Computed values

PET-MAD-S 1.6 (machine-learned potential) gives BiCdBaF (P4/nmm, no. 129) (-1% uniaxial strain along [001]) a lowest optical phonon at the zone centre (negative if imaginary) of 34.20 cm⁻¹.
In experiments on NaCl (Fm-3m), the formation enthalpy is -411 kJ/mol (298 K, bomb calorimetry). DFT-r2SCAN gives rock-salt NaCl a formation energy of -2.09 eV per atom.
GW (G0W0 from PBE) gives ScInAlN3 (P3m1) a calculated smallest direct gap of 3.415 eV.
CHGNet 0.3.0 (machine-learned potential) predicts that Ti3CN2 (P-3m1) has a volume of 9.8 Å³ per atom.
DFT-PBE predicts that Zr₂Hf₂C₃N (R3m, no. 160) has a volume of 12.6 Å³ per atom.
Experiment gives Fe2O3 (R-3c) an ordered moment of 4.22 μB (for Fe). revPBE gives α-Fe2O3 (R-3c) (remark: doubtful: the run may have ended in a false, metastable or unconverged electronic or spin state) a largest spin moment on one atom of 3.596 μB.
MACE-MPA-0 (machine-learned potential) gives ScRhLi₂O₄ (P3̄m1, no. 164) (remark: without LO-TO splitting) a highest zone-center phonon frequency of 826 cm⁻¹.
PET-MAD-S 1.6 (machine-learned potential) predicts that Pd2CuSn (P21/m) has a formation energy of -0.33 eV per atom.
DFT-PBEsol predicts that a sheet of PbMgO2 has an electron affinity of 2.12 eV.
PBE0@PBE predicts that potassium magnesium trifluoride fluoroperovskite (+3.6% biaxial strain in the (001) plane) has a calculated smallest direct gap of 9.890 eV.
DFT-PBEsol predicts that Ga3AsSb2 (I-4m2) (-3% biaxial strain in the (001) plane) (remark: doubtful) has an energy relative to the unstrained cell of 15.13 meV/atom.
PET-OMAD-S (machine-learned potential) gives Zn₅MgO₆ (P4̄m2, no. 115) a volume of 11.8 Å³ per atom.
DFT-PBE predicts that Hf₂SrBaO₆ (Amm2, no. 38) (remark: doubtful) has a formation energy of -3.39 eV per atom.
Experimentally, PbS (Fm-3m) has a highest zone-centre phonon of 65 cm⁻¹ (at 300 K). DFT-PBEsol gives galena (lead(II) sulfide) (Fm3̄m, no. 225) (remark: without LO-TO splitting) a highest zone-center phonon frequency of 69 cm⁻¹.
AM05 gives BiGaFe₃Mn₃ (P6̄m2, no. 187) (remark: doubtful: it includes the strain energy of another functional's geometry) a formation energy of 0.24 eV per atom.
DFT-PBEsol predicts that AlScLa₂O₆ (R3̄, no. 148) (on the lattice of Y2ScAlO6) has a lowest optical phonon at the zone centre (negative if imaginary) of 32.67 cm⁻¹, a mean electronic relative permittivity of 5.019, a long-wavelength refractive index (mean over directions) of 2.240 and a birefringence (extraordinary less ordinary index) of -0.068.
DFT (LDA) predicts that zirconium monocarbide (R3̄m, no. 166) has a density of states within about 0.2 eV of the Fermi level of 0.614 states/eV per atom.
PET-OMat-S (machine-learned potential) gives tetragonal perovskite calcium manganate (remark: without LO-TO splitting) a highest zone-center phonon frequency of 669 cm⁻¹.
SevenNet-0 (machine-learned potential) predicts that SiCO4 (P2) (+1.5% biaxial strain in the (001) plane) has a volume of 10.1 Å³ per atom.
PBE+D3(BJ)+SOC gives NaRbSe (F4̄3m, no. 216) a formation energy of -1.07 eV per atom.
DFT (LDA) predicts that Mo4SSe7 (Cm) (+1.6% biaxial strain in the (100) plane) has a calculated smallest direct gap of 1.184 eV.
PET-OMat-S (machine-learned potential) gives Ca2AlNbS6 (R3) a volume of 23.8 Å³ per atom.
HSE06@PBE predicts that ordered Ga₀.₃₇₅Al₀.₆₂₅N (P3m1, no. 156) (P3m1 order with 38% unlike pairs) has a calculated smallest direct gap of 4.445 eV.
DFT-PBE predicts that ordered HgS₀.₇₅Te₀.₂₅ (I4̄2m, no. 121) has a volume of 29.8 Å³ per atom.